Within HSE06+SOC, p-type transport in CaPb3 (Pm-3m, no. 221) is found to have a Seebeck coefficient at 900 K (doping 1e+18 per cm³) of -27 μV/K, a Seebeck coefficient at 900 K (doping 1e+19 per cm³) of -27 μV/K, a Seebeck coefficient at 900 K (doping 1e+20 per cm³) of -24 μV/K and a Seebeck coefficient at 900 K (doping 1e+21 per cm³) of 10 μV/K. La6TeO12 (R-3, no. 148) was studied in r2SCAN, where its formation energy equals -3.3 eV/atom. Sr6GaN5 (P63/mcm) was studied in r2SCAN, where its energy above hull equals 0.0 meV/atom, its cohesive energy equals 3.89 eV/atom and its density equals 4.41 g/cm³. Within r2SCAN, In4GeS4 (Pa-3, no. 205) (temperature: 300 K) is found to have a frequency below which heat is carried in 100 nm grains (50%) of 33 cm-1 and a frequency below which heat is carried in 100 nm grains (90%) of 77 cm-1. CuSc2B4O10 (P21/c, no. 14) (temperature: 300 K) was studied in r2SCAN, where its lattice thermal conductivity equals 7.4 W/(m K), its isotopically pure lattice thermal conductivity equals 7.5 W/(m K), its lattice thermal conductivity in 100 nm grains equals 5.1 W/(m K), its lattice thermal diffusivity equals 2.6 mm²/s, its isochoric heat capacity equals 2.84 MJ/(m³ K) and its heat capacity weighted anharmonic linewidth percent of frequency equals 1.3. Within PBEsol+SOC, Ta2Nb3Mo2 (R-3m, no. 166) is found to have a superconducting temperature at other mu star (0.10) of 4.0 K and a superconducting temperature at other mu star (0.16) of 1.6 K. AgInTeS (I212121, no. 24) was studied in r2SCAN, where its refractive indices for light polarised (along a) equals 2.855, its refractive indices for light polarised (along b) equals 2.865 and its refractive indices for light polarised (along c) equals 2.848. Ba5Al5Pb (P-6m2, no. 187) was studied in PBEsol+SOC, where its resistivity rise at 300 K equals 0.35 % per K, its resistivity at 77 K equals 20 μΩ cm, its resistivity of 8nm wire along best of three axes at 300 K equals 110 μΩ cm, its current weighted mean free path at 300 K equals 5.2 nm, its Drude lifetime at 300 K equals 10 fs and its electronic thermal conductivity by Wiedemann Franz at 300 K equals 7.2 W/(m K). AgCrTiS4 (I212121) was studied in r2SCAN, where its nearest neighbours (Ti–S) equals 2.39 Å, its nearest neighbours (Cr–S) equals 2.43 Å and its nearest neighbours (Ag–S) equals 2.44 Å. SrCa(CO3)2 (Pmc21, no. 26) was studied in r2SCAN, where its mean on site force constant (Sr) equals 113 N/m, its mean on site force constant (Ca) equals 122 N/m, its mean on site force constant (C) equals 899 N/m and its mean on site force constant (O) equals 386 N/m. Within r2SCAN+U, Mo2Si4O7(PO4)4 (P-1) is found to have a formation energy of -2.6 eV/atom. Within r2SCAN+SOC, negative charge carriers (e⁻) in Ba2(NO3)(OH)3 (P-62m, no. 189) (remark: The electrons are so heavy that they may hop rather than move in bands, which the calculation assumes) is found to have a Seebeck coefficient at 600 K (doping 1e+18 per cm³) of -761 μV/K, a Seebeck coefficient at 600 K (doping 1e+19 per cm³) of -563 μV/K, a Seebeck coefficient at 600 K (doping 1e+20 per cm³) of -365 μV/K and a Seebeck coefficient at 600 K (doping 1e+21 per cm³) of -173 μV/K. CuFe2(P2O7)2 (P21/c, no. 14) was studied in r2SCAN+U (remark: without LO-TO splitting), where its highest zone-center phonon frequency equals 1301 cm-1. Sr3MoN4 (C2/c) was studied in r2SCAN, where its static dielectric constant equals 13. Negative charge carriers (e⁻) in MgBeSn2As4 (I-4, no. 82) was studied in r2SCAN+SOC (remark: The undoped crystal's own electrons and holes change the coefficient by 10 μV/K or more up to 10¹⁸ per cm³ at 900 K, and the second set's often at heavier doping and lower temperature too. Those values hang on the gap, and on giving electrons and holes the same relaxation time. r2SCAN usually makes a gap too narrow. HSE06 gives these bands a gap of 1.20 eV), where its highest power factor over relaxation time (with a coefficient of at least 100 microvolt per K, 300 K) equals 5.4 ×10¹⁰ W/(m K² s) and its highest power factor over relaxation time (with a coefficient of at least 100 microvolt per K, 600 K) equals 17 ×10¹⁰ W/(m K² s). La2TeO6 (lanthanum orthotellurate) (P212121, no. 19) was studied in r2SCAN, where its calculated band gap equals 3.9 eV. Experimentally, La2TeO6 (P212121) has an optical gap of 4.3 eV (roughly, at an unstated temperature, from a diffuse-reflectance Tauc plot, on a powder). Within r2SCAN+SOC, CuCdGaS3 (Cm, no. 8) (remark: The undoped crystal's own electrons and holes change the coefficient by 10 μV/K or more up to 10¹⁸ per cm³ at 600 K and up to 10¹⁹ at 900 K, and the second set's often at heavier doping and lower temperature too. Those values, of which some even have their sign reversed, hang on the gap, and on giving electrons and holes the same relaxation time. r2SCAN usually makes a gap too narrow. HSE06 gives these bands a gap of 1.42 eV) is found to have a undoped conductivity over relaxation time (best conducting, 600 K) of 0.038 ×10¹⁸ per Ω m s, a undoped conductivity over relaxation time (best conducting, 900 K) of 0.37 ×10¹⁸ per Ω m s, a undoped conductivity over relaxation time (second, 600 K) of 0.025 ×10¹⁸ per Ω m s, a undoped conductivity over relaxation time (second, 900 K) of 0.24 ×10¹⁸ per Ω m s, a undoped conductivity over relaxation time (third, 600 K) of 0.022 ×10¹⁸ per Ω m s and a undoped conductivity over relaxation time (third, 900 K) of 0.22 ×10¹⁸ per Ω m s. As2TeSe6 (C2/m, no. 12) was studied in r2SCAN+rVV10, where its highest phonon frequency equals 274 cm-1, its mean phonon frequency equals 124 cm-1, its Debye temperature of the mean phonon frequency equals 237 K, its widest phonon gap equals 0 cm-1, its zero point energy equals 23.0 meV/atom and its isochoric specific heat at 298 K equals 0.289 J/(g K). Within r2SCAN+rVV10, AgHg2InTe4 (I-42m, no. 121) (temperature: 300 K) is found to have a lattice thermal conductivity within one 100 nm grain (a) of 0.53 W/(m K), a lattice thermal conductivity within one 100 nm grain (b) of 0.53 W/(m K) and a lattice thermal conductivity within one 100 nm grain (c) of 0.40 W/(m K). Within r2SCAN+SOC, electrons in SrTa2O6 (P4/mmm) is found to have a Seebeck coefficient at 600 K (doping 1e+18 per cm³) of -565 μV/K, a Seebeck coefficient at 600 K (doping 1e+19 per cm³) of -368 μV/K, a Seebeck coefficient at 600 K (doping 1e+20 per cm³) of -184 μV/K and a Seebeck coefficient at 600 K (doping 1e+21 per cm³) of -47 μV/K. Mg2RhIrO8 (Cmmm, no. 65) was studied in r2SCAN (remark: without LO-TO splitting), where its highest zone-center phonon frequency equals 794 cm-1. CrTiMoO6 (P42nm, no. 102) (temperature: 300 K) was studied in r2SCAN+U, where its cubic forces at classical thermal displacements percent of harmonic equals 14, its four phonon percent of heat carrying phonons scattering equals 15 and its tunnelling percent of conductivity equals 14. KGdP4O12 (C2/c) was studied in r2SCAN, where its volume equals 13 Å³/atom. As measured, it has a volume of 13.38 Å³/atom (diffraction). Negative charge carriers (e⁻) in RbCaAs (P4/nmm, no. 129) was studied in r2SCAN+SOC, where its highest power factor over relaxation time (300 K) equals 2.8 ×10¹⁰ W/(m K² s), its highest power factor over relaxation time (600 K) equals 13 ×10¹⁰ W/(m K² s) and its highest power factor over relaxation time (900 K) equals 28 ×10¹⁰ W/(m K² s).